Computed values

[r2SCAN+rVV10] In2MoO6 (#150): volume = 12.1 Å3/atom
[DFT-r2SCAN] ErZn2 (#74): volume = 19.1 Å3/atom
[DFT-HSE06] Ba3GaN3 (#176): volume = 22.9 Å3/atom
[DFT-r2SCAN] Hf2MnAl3 (#166): volume = 16.9 Å3/atom
[optB86b-vdW] Ge2S (Cmcm): volume = 23.3 Å3/atom
[DFT-r2SCAN] Y3Sb5O12 (#217): volume = 15.7 Å3/atom
[DFT-r2SCAN] SmTaN2 (#62): volume = 13.1 Å3/atom
[DFT-r2SCAN] Tm5Rh4Ge10 (#127): volume = 18.5 Å3/atom
[DFT-r2SCAN] LaInO (#129): volume = 23.9 Å3/atom
[DFT-r2SCAN] Ca2AuN (#63): volume = 19.7 Å3/atom [expt.: volume = 19.89 Å³/atom (diffraction)]
[DFT-r2SCAN] Mg3Ga2Se6 (#146): volume = 26.5 Å3/atom
[DFT-PBEsol] Ti2NbSn (#63): volume = 17.5 Å3/atom
[r2SCAN+rVV10] ScInSe3 (#36): volume = 25.5 Å3/atom
[DFT-r2SCAN] NaIr2GaAs (#129): volume = 17.3 Å3/atom
[r2SCAN+rVV10] ThPd5Ag2 (#139): volume = 16.9 Å3/atom
[DFT-r2SCAN] MgZrGa2 (#123): volume = 17.8 Å3/atom
[DFT-r2SCAN] KCuZrS3 (Cmcm): volume = 21.6 Å3/atom
[r2SCAN+rVV10] niningerite (MgS): volume = 17.5 Å3/atom [expt.: volume = 17.61 Å³/atom (diffraction)]
[r2SCAN+rVV10] Na2Mg5In3 (#139): volume = 25.3 Å3/atom
[DFT-r2SCAN] BaAg2SiS4 (#121): volume = 23.1 Å3/atom
[DFT-r2SCAN] Co3Te8 (#148): volume = 23.5 Å3/atom
[r2SCAN+rVV10] ScMg2Sn (#139): volume = 22.5 Å3/atom
[DFT-r2SCAN] DyZnAsO (#129): volume = 17.1 Å3/atom
[DFT-r2SCAN] SrRh6B4 (#191): volume = 14.1 Å3/atom